DFT results

cesium trichlorovanadate(II) (space group P6_3/mmc), +0.5% equibiaxial strain in (0001) by PBEsol+U (remark: doubtful) → highest spin moment of any atom 2.678 μB; vs measured: unstrained CsVCl3 (CsNiCl3 type, P63/mmc): ordered moment = 1.97 μB (for V)
TiSn3Se8, sheet, in-plane uniaxial ε = +1.5%, ⊥ shortest lattice translation by r2SCAN+D3(BJ) → VBM depth below vacuum 6.05 eV
Ga2SeTe2 (space group Imm2), uniaxial [100] strain of +2.25% by r2SCAN → calculated lowest direct band-gap energy E_dir 1.408 eV; vs measured: unstrained Ga2SeTe2 (defect zincblende with ordered vacancy planes, F-43m): band gap = 1.22 eV (optical transmission and reflectance)
L12 PtNi3 (space group Pm-3m), uniaxial [110] strain of -1.5% by PBEsol+SOC → density of electronic states g(E) within roughly 0.2 eV on either side of the Fermi level 1.670 states/eV per atom, highest spin moment of any atom 0.630 μB, maximum absolute local orbital moment 0.089 μB
RuNi3Cu4 (space group Cmm2), shear strain of +3.38% between the [010] and [100] directions by HSE06 → calculated bandgap energy 0.00 eV
ScPtCuGa (space group F-43m) by PET-OMat-S (machine-learned potential) → lowest optical phonon frequency at Γ (imaginary shown as negative) 72.63 1/cm
HfTaSnTe6 (space group P3m1), uniaxial [1-100] strain of -1.5% by r2SCAN+D3(BJ) → cell length a 3.891 Å, lattice parameter c 20.39 Å, theoretical density 7.652 g/cm3, mean nearest-neighbor separation 2.860 Å, minimum distance from Te to its nearest neighbors 2.823 Å, maximum distance from Te to its first-shell neighbors 2.905 Å
MgZn2O3 (space group P-3m1), -0.8% equibiaxial strain in (0001) by MACE-MPA-0 (machine-learned potential) → elastic strain energy 1.368 meV/atom, mean biaxial stress (tension positive) -2.763 GPa
lanthanum yttriate (space group Imma) by MACE-MPA-0 (machine-learned potential) → GH 53.04 GPa, polycrystalline Young's modulus (Hill) 138.7 GPa, VRH Poisson's ratio 0.307, vL (polycrystal) 5.740 km/s, transverse sound velocity vt of the polycrystalline aggregate 3.027 km/s, Debye temperature from elastic constants 401.3 K
ScIn3C3 (space group P63/mmc) by r2SCAN → formation energy per atom 0.39 eV per atom
CCl3F3Ge (space group C2/m) by LDA → average volume per atom 19.2 Å³ per atom
Mo6SnGe (space group P4/mmm) by rMS-RPBEl → average volume per atom 15.9 Å³ per atom